At the r²SCAN level, InBP2 [P3m1] shows an a-axis lattice constant of 3.645 angstrom, a c of 6.316 angstrom, a ρ of 4.285 g cm⁻³, an average distance from each atom to its closest neighbor of 2.135 angstrom, a shortest B–neighbor distance in the first coordination shell of 1.955 angstrom and a first-shell B bond distance (max.) of 2.192 angstrom.
According to r²SCAN, AsB2N [P-4m2] (under biaxial strain of +0.5% in the (110) plane) has an a-axis lattice constant of 2.995 angstrom, a c of 4.301 angstrom, a ρ of 4.759 g cm⁻³, an average distance from each atom to its closest neighbor of 1.788 angstrom, a shortest As–neighbor distance in the first coordination shell of 1.981 angstrom and a first-shell As bond distance (max.) of 1.981 angstrom.
At the PBEsol level, LaBiAl2O6 [R32] shows an a-axis lattice constant of 5.356 angstrom, a c of 13.00 angstrom, a ρ of 7.681 g cm⁻³, an average distance from each atom to its closest neighbor of 2.007 angstrom, a shortest Al–neighbor distance in the first coordination shell of 1.900 angstrom and a first-shell Al bond distance (max.) of 1.911 angstrom.
At the PBEsol level, AuCu5Sn2 [Amm2] (under biaxial strain of +1% in the (010) plane) shows an a-axis lattice constant of 4.324 angstrom, a unit cell dimension b of 5.628 angstrom, a c of 9.782 angstrom, a ρ of 10.49 g cm⁻³, an average distance from each atom to its closest neighbor of 2.639 angstrom and a shortest Cu–neighbor distance in the first coordination shell of 2.576 angstrom.
In the lab, unstrained Sb2SeTe2 (R-3m) shows a = 4.188, c = 29.937 Å (302 K, diffraction). According to PBE+D3(BJ), tetradymite-type Sb2SeTe2 (under biaxial strain of -2% in the (0001) plane) has an a-axis lattice constant of 4.104 angstrom, a c of 29.94 angstrom, a ρ of 6.589 g cm⁻³, an average distance from each atom to its closest neighbor of 2.969 angstrom, a shortest Se–neighbor distance in the first coordination shell of 2.977 angstrom and a first-shell Se bond distance (max.) of 2.977 angstrom.
Experiment gives unstrained LuNi5 (P6/mmm) a = 4.832 Å. At the PBEsol level, LuNi5 [P6/mmm] (under biaxial strain of +1.2% in the (11-20) plane) shows an a-axis lattice constant of 4.792 angstrom, a c of 3.944 angstrom, a ρ of 10.02 g cm⁻³, an average distance from each atom to its closest neighbor of 2.442 angstrom, a shortest Ni–neighbor distance in the first coordination shell of 2.358 angstrom and a first-shell Ni bond distance (max.) of 2.417 angstrom.
Measurements on BrCrS (Pmmn) find a = 3.513, b = 4.746, c = 7.917 Å (single crystal, 15 K, synchrotron single-crystal X-ray diffraction, on the paper's own axes) and a density of 4.148 g/cm³ (single crystal, 100 K, single-crystal XRD). At the rev-vdW-DF2 level, BrCrS [Pmmn] shows an a-axis lattice constant of 3.521 angstrom, a unit cell dimension b of 4.708 angstrom, a c of 7.978 angstrom, a ρ of 4.117 g cm⁻³ and an average distance from each atom to its closest neighbor of 2.422 angstrom.
According to PBE, ordered Mg0.5Zn0.5O [R3m] (uniaxial [11-20] strain of -1.2%) has an a-axis lattice constant of 3.275 angstrom, a c of 15.94 angstrom, a ρ of 4.131 g cm⁻³, an average distance from each atom to its closest neighbor of 1.988 angstrom, a shortest Zn–neighbor distance in the first coordination shell of 2.000 angstrom and a first-shell Zn bond distance (max.) of 2.011 angstrom.
As measured, NiO (R-3m) has a = 4.18 Å (NaCl type, rhombohedrally distorted) and a density of 6.79 g/cm³ (trigonal, 296 K, X-ray density). At the PBEsol level, NiO [R-3m] shows an a-axis lattice constant of 2.923 angstrom, a c of 7.089 angstrom, a ρ of 7.094 g cm⁻³ and an average distance from each atom to its closest neighbor of 2.060 angstrom.
At the PBE level, ClCuGaP [R3m] shows an a-axis lattice constant of 3.875 angstrom, a c of 19.38 angstrom, a ρ of 3.947 g cm⁻³, an average distance from each atom to its closest neighbor of 2.304 angstrom, a shortest P–neighbor distance in the first coordination shell of 2.201 angstrom and a first-shell P bond distance (max.) of 2.329 angstrom.
According to PBE, CoPb2S6W [Fm-3m] (at a pressure of 8 GPa) has an a-axis lattice constant of 9.115 angstrom, a ρ of 7.452 g cm⁻³, an average distance from each atom to its closest neighbor of 2.435 angstrom and a Pb-site bond length averaged over the 12 nearest neighbours of 3.223 angstrom.
According to PBE, GeO12Si4Sn [C2] has an a-axis lattice constant of 14.41 angstrom, a unit cell dimension b of 4.980 angstrom, a c of 9.123 angstrom, a ρ of 3.214 g cm⁻³, an average distance from each atom to its closest neighbor of 1.657 angstrom and a conventional unit-cell parameter β of 128.5 degrees.
At the PBE level, Ba2SrO3 [P-3m1] (at 3 GPa) shows an a-axis lattice constant of 3.821 angstrom, a c of 9.400 angstrom, a ρ of 5.731 g cm⁻³, an average distance from each atom to its closest neighbor of 2.688 angstrom, a shortest O–neighbor distance in the first coordination shell of 2.631 angstrom and a first-shell O bond distance (max.) of 2.745 angstrom.
Experiment gives In9Ni4Y11 (Cmmm) a = 14.327 Å (polycrystal, powder X-ray diffraction, on the paper's own axes). According to PBE, In9Ni4Y11 [Cmmm] has an a-axis lattice constant of 14.47 angstrom, a unit cell dimension b of 21.72 angstrom and a c of 3.646 angstrom.
According to PBEsol, Mn3SSe2 [C2/m] has an a-axis lattice constant of 6.355 angstrom, a unit cell dimension b of 11.10 angstrom, a c of 3.666 angstrom, a ρ of 5.561 g cm⁻³, an average distance from each atom to its closest neighbor of 2.552 angstrom and a conventional unit-cell parameter β of 124.9 degrees.
According to PBE, Cd8SSeTe6 [Pmm2] (under biaxial strain of -1% in the (100) plane) has an a-axis lattice constant of 4.611 angstrom, a unit cell dimension b of 18.12 angstrom, a c of 6.372 angstrom, a ρ of 5.539 g cm⁻³, an average distance from each atom to its closest neighbor of 2.731 angstrom and a shortest Se–neighbor distance in the first coordination shell of 2.683 angstrom.
According to rev-vdW-DF2, ReSe4Sn [P3m1] (at a pressure of 0.5 GPa) has an a-axis lattice constant of 3.683 angstrom, a c of 11.85 angstrom, a ρ of 7.407 g cm⁻³, an average distance from each atom to its closest neighbor of 2.628 angstrom, a shortest Sn–neighbor distance in the first coordination shell of 2.694 angstrom and a first-shell Sn bond distance (max.) of 2.700 angstrom.
In experiments on unstrained NbO2 (I41/a), the density is 5.9 g/cm³ (single crystal, 293 K). According to PBE, NbO2 [Pbca] (under biaxial strain of -2% in the (001) plane) has an a-axis lattice constant of 4.912 angstrom, a unit cell dimension b of 5.210 angstrom, a c of 10.05 angstrom, a ρ of 6.454 g cm⁻³, an average distance from each atom to its closest neighbor of 2.039 angstrom and a shortest O–neighbor distance in the first coordination shell of 2.011 angstrom.
Measurements on Rh5B4 (P63/mmc) at ambient pressure find a = 3.306, c = 20.394 Å (diffraction). Measurements on Rh5B4 (hexagonal, P63/mmc) at ambient pressure find a density of 9.6 g/cm³ (theoretical density). According to r²SCAN, Rh5B4 [P63/mmc] (at 15 GPa) has an a-axis lattice constant of 3.282 angstrom, a c of 19.80 angstrom, a ρ of 10.03 g cm⁻³, an average distance from each atom to its closest neighbor of 2.098 angstrom, a shortest Rh–neighbor distance in the first coordination shell of 2.050 angstrom and a first-shell Rh bond distance (max.) of 2.247 angstrom.
At the PBE level, B2CCr2 [Cmcm] shows an a-axis lattice constant of 3.148 angstrom, a unit cell dimension b of 17.64 angstrom and a c of 2.799 angstrom.
At the PBE level, Cr2N5Ti2Zr [R3m] (uniaxial [0001] strain of +2%) shows an a-axis lattice constant of 3.045 angstrom, a c of 36.86 angstrom, a ρ of 6.076 g cm⁻³, an average distance from each atom to its closest neighbor of 2.122 angstrom, a shortest Cr–neighbor distance in the first coordination shell of 2.088 angstrom and a first-shell Cr bond distance (max.) of 2.114 angstrom.
At the PBE level, YScAlN3 [I4mm] shows an a-axis lattice constant of 3.267 angstrom, a c of 13.50 angstrom, a ρ of 4.676 g cm⁻³, an average distance from each atom to its closest neighbor of 2.069 angstrom, a shortest Y–neighbor distance in the first coordination shell of 2.284 angstrom and a first-shell Y bond distance (max.) of 2.447 angstrom.
At the PBE level, CaO2OsSe [P4/mmm] (at a pressure of 12 GPa) shows an a-axis lattice constant of 3.853 angstrom, a c of 5.099 angstrom, a ρ of 7.486 g cm⁻³, an average distance from each atom to its closest neighbor of 2.211 angstrom, a shortest Ca–neighbor distance in the first coordination shell of 2.725 angstrom and a first-shell Ca bond distance (max.) of 2.725 angstrom.
According to PBE, Sc2Al5BN8 [P3m1] has an a-axis lattice constant of 3.168 angstrom, a c of 20.34 angstrom, a ρ of 3.265 g cm⁻³ and an average distance from each atom to its closest neighbor of 1.866 angstrom.
When CaSi (Cmcm) is measured, a = 4.59, b = 10.795, c = 3.91 Å (diffraction, on the paper's own axes) and the density is 2.39 g/cm³. At the PBEsol level, CrB-type CaSi shows an a-axis lattice constant of 4.477 angstrom, a unit cell dimension b of 10.66 angstrom, a c of 3.867 angstrom, a ρ of 2.453 g cm⁻³, an average distance from each atom to its closest neighbor of 2.741 angstrom and a shortest Si–neighbor distance in the first coordination shell of 2.431 angstrom.
According to r²SCAN, Au4SbSn [R3] (at a pressure of 6 GPa) has an a-axis lattice constant of 5.477 angstrom, a c of 13.66 angstrom, a ρ of 14.44 g cm⁻³, an average distance from each atom to its closest neighbor of 2.822 angstrom, a shortest Sb–neighbor distance in the first coordination shell of 2.834 angstrom and a first-shell Sb bond distance (max.) of 3.600 angstrom.
When Ba2CaO6W (I4/m) is measured, a = 5.93, c = 8.397 Å (diffraction). According to PBEsol, Ba2CaO6W [I4/m] has an a-axis lattice constant of 5.886 angstrom, a c of 8.429 angstrom, a ρ of 6.761 g cm⁻³ and an average distance from each atom to its closest neighbor of 2.130 angstrom.
At the LDA level, FeHfTa2 [P4/mmm] shows an a-axis lattice constant of 3.035 angstrom, a c of 7.014 angstrom, a ρ of 15.33 g cm⁻³ and an average distance from each atom to its closest neighbor of 2.693 angstrom.
Experimentally, unstrained Ti8C5 (trigonal ordered, R-3m) has a = 6.115, c = 14.9 Å. According to PBE, Ti8C5 [R-3m] (-2.25% biaxial strain in the (0001) plane) has an a-axis lattice constant of 5.996 angstrom, a c of 15.06 angstrom, a ρ of 4.708 g cm⁻³, an average distance from each atom to its closest neighbor of 2.097 angstrom, a shortest Ti–neighbor distance in the first coordination shell of 2.089 angstrom and a first-shell Ti bond distance (max.) of 2.144 angstrom.
When Ba2PbO4 (I4/mmm) at ambient pressure is measured, a = 4.305, c = 13.273 Å. When Ba2PbO4 (tetragonal, I4/mmm) at ambient pressure is measured, the density is 7.34 g/cm³. At the PBE level, Ruddlesden-Popper Ba2PbO4 [I4/mmm] (at 20 GPa) shows an a-axis lattice constant of 4.134 angstrom, a c of 12.91 angstrom, a ρ of 8.218 g cm⁻³, an average distance from each atom to its closest neighbor of 2.192 angstrom, a shortest O–neighbor distance in the first coordination shell of 2.067 angstrom and a first-shell O bond distance (max.) of 2.136 angstrom.
At the PBE level, RuNiAl2 [P4/mmm] shows an a-axis lattice constant of 3.003 angstrom, a c of 5.720 angstrom, a ρ of 6.878 g cm⁻³ and an average distance from each atom to its closest neighbor of 2.560 angstrom.
At the PBE level, LaLuAl2O6 [Imm2] shows an a-axis lattice constant of 5.334 angstrom, a unit cell dimension b of 7.526 angstrom, a c of 5.321 angstrom, a ρ of 7.210 g cm⁻³ and an average distance from each atom to its closest neighbor of 1.989 angstrom.